Computed values

When barite-type potassium perchlorate is calculated with r2SCAN0, the optical permittivity ε_opt is 2.11. We ran LAK on monoclinic cadmium tetraphosphide [P21/c] (structure relaxed at the r²SCAN level) and found that its computed band gap is 0.88 eV. Experimentally, it has a band gap of 0.91 eV.